Computed values

Mg2 O4 Pt1 (space group Imma, No. 74)
functional: LDA
calculated band gap E_g: 1.02 eV

lonsdaleite silicon, (0001)-plane biaxial strain: -2.25%, cell clamped out of plane
functional: GW (G₀W₀@LDA)
calculated band gap E_g: 0.97 eV
experiment: unstrained Si (4-layer polytype, P63/mmc): band gap = 1.2 eV (optical transmission)